First-principles data

Bi8Ga14ZrRuO36 (P2) by r²SCANh -> energy of formation -1.86 eV/atom
orthorhombic GeS (Pnma) by optB86b-vdW -> volume 20.7 Å³/atom; vs observed: volume 20.48 Å³/atom (diffraction)
SrLaAgHgO4 (P2/m) by HSE -> computed least direct gap 3.62 eV, computed band gap with spin-orbit coupling 3.44 eV
MoSi2 (Fddd) by r²SCAN -> net moment 0.00 μB/atom
SrCaBiTaO6 (R3) by r²SCAN -> energy of formation -2.81 eV/atom
delafossite CuInO2 (R-3m), (01-12) surface by r²SCAN -> ionization energy 4.91 eV
Ti2Pd5 (C2/c), (11-1) surface by r²SCAN -> surface energy 1.78 J/m2
Na9W3SbS16 (P-4) by r²SCAN -> density 3.08 g/cm³, energy above competing phases 9 meV/atom, cohesive energy 3.84 eV/atom
Cr2P4O13 (P2_1/c) by r²SCAN+U -> bulk modulus 70 GPa
La12OsMo11N36 (P1) by HSEsol -> computed band gap with spin-orbit coupling 1.35 eV, density 5.97 g/cm³, energy above competing phases 86 meV/atom
CsReSiN4 (P-3m1) by r²SCAN+rVV10 -> energy of formation -0.65 eV/atom
HfGe4O10 (Pbcn) by r²SCAN -> volume 9.6 Å³/atom
ZrAl2Si (Pmma) by r²SCAN -> energy of formation -0.39 eV/atom
KSbO3-type Bi3Ir3O11 by r²SCAN -> shear modulus 60 GPa, Young's modulus 159 GPa
Zr2AlN (Cmcm) by r²SCAN -> net moment 0.00 μB/atom
Mg4Mo6O15 (Fmm2) by HSE -> computed least direct gap 2.70 eV
(10-10) KZr2O2N surface (P6_3mc) by r²SCAN -> work function 2.92 eV
(010) columbite-type MgV2O6 surface, slab: large by the study of adsorption in HSE06 (starting from r²SCAN's structures) -> adsorption energy of OH by HSE06 2.03 eV
Al3As5O12 (R3) by HSE -> computed least direct gap 5.04 eV, computed band gap with spin-orbit coupling 5.04 eV, density 4.42 g/cm³, energy above competing phases 175 meV/atom
Na4Au2Se (I4/mmm) by r²SCAN+rVV10 -> computed band gap 0.00 eV
ordered Cs0.25Na0.25Li1.5Si2O5 (Pm) by r²SCAN+rVV10 -> density 2.57 g/cm³, energy above competing phases 30 meV/atom, cohesive energy 5.79 eV/atom
LiAlSiO4 (Pnma) by r²SCAN -> bulk modulus 147 GPa
Y11Ga20SbO48 (F222) by r²SCANh -> computed band gap 3.77 eV
(02-21) Sr6PbZr(BO3)6 surface (R-3) by DD-RSH-CAM, as a correction to r²SCAN+rVV10 (remark: about 1.7 eV less on a face of like energy) -> ionisation energy by DD-RSH-CAM 6.57 eV, electron affinity by DD-RSH-CAM -0.07 eV